Calculated properties

With r2SCAN+rVV10, we obtain for zinc-blende Ge0.5Si0.5 (F-43m) a volume of 21.2 Å^3/atom.

Calculations on CrMgSrF7 (P2_1/c) with r2SCAN+U yield a volume of 12.1 Å^3/atom.

With DFT-r2SCAN, we obtain for HfSc4N5 (R-3m) a volume of 11.4 Å^3/atom.

Calculations on marcasite-type osmium ditelluride with DFT-r2SCAN yield a volume of 23.2 Å^3/atom. Measurements on OsTe2 (Pa-3) find a volume of 21.81 Å³/atom (diffraction).